Calculated properties

According to PBEsol, monoclinic Li4Pb2S5O [Cm] has a bulk modulus B of 35 GPa.
According to r2SCAN, B2 TiCo [Pm-3m] has a bulk modulus B of 161 GPa. In experiments on it, the bulk modulus is 154 GPa.
At the HSE06 level, trigonal Ti2N2Se [P-3m1] (in the Ti2N2S lattice) shows a bulk modulus B of 222 GPa.
At the PBEsol level, tetragonal MnCoCd2 [P4/mmm] shows a bulk modulus B of 111 GPa.
At the MACE-MPA-0 (machine-learned potential) level, orthorhombic Ag3InAl2Se6 [I212121] shows a bulk modulus B of 47 GPa.
According to r2SCAN, trigonal In2Al4As3Sb3 [P3m1] has a bulk modulus B of 58 GPa.
According to PBEsol, rhombohedral ordered ScSe0.2S0.8 [R-3m] has a bulk modulus B of 106 GPa.
According to PET-OMAD-S (machine-learned potential), Pb3CdSnTe5 [R3m] has a bulk modulus B of 42 GPa.
According to r2SCAN, tetragonal Ca2Ir4ZnSi3 [P-4m2] has a bulk modulus B of 162 GPa.
According to rVV10, trigonal Hf4MoS8Te2 [P3m1] has a bulk modulus B of 37 GPa.
According to MACE-MPA-0 (machine-learned potential), hexagonal VCu3 [P63/mmc] (remark: not the ground state) has a bulk modulus B of 131 GPa.
According to PET-OMat-S (machine-learned potential), monoclinic V2Ta3Si4 [P21/c] has a bulk modulus B of 190 GPa.
At the PET-OMat-S (machine-learned potential) level, tetragonal Mg3Cu4In [I4/mmm] shows a bulk modulus B of 75 GPa.
According to HSE06, cubic TiGa7 [Fm-3m] (in the TiAl7 lattice) has a bulk modulus B of 96 GPa.
According to PET-OMAD-S (machine-learned potential), orthorhombic ordered ZnP0.5Sb1.5 [Cmc21] has a bulk modulus B of 52 GPa.
According to PBEsol, cubic FeAg3 [Pm-3m] (remark: not the ground state) has a bulk modulus B of 122 GPa.
At the r2SCAN level, Cu2SnSiP4 [I-4] shows a bulk modulus B of 90 GPa.
At the PBEsol level, tetragonal CrAl4 [I4/m] (FM state) shows a bulk modulus B of 119 GPa.
At the SevenNet-0 (machine-learned potential) level, tetragonal LaAsS4 [I41/a] shows a bulk modulus B of 58 GPa.
According to r2SCAN, orthorhombic Ta5WCo6 [Immm] (remark: doubtful: a missing or small moment may come from starting with too little spin, or none) has a bulk modulus B of 248 GPa.
At the MACE-MPA-0 (machine-learned potential) level, tetragonal Hf2FeIr2CoGa2 [P-4m2] shows a bulk modulus B of 195 GPa.
At the SevenNet-0 (machine-learned potential) level, Mo2VN [P63/mmc] shows a bulk modulus B of 317 GPa.
At the PBEsol level, Pb4SSe3 [R-3m] shows a bulk modulus B of 55 GPa.
According to SevenNet-0 (machine-learned potential), Mn2RhN [P-6m2] has a bulk modulus B of 309 GPa.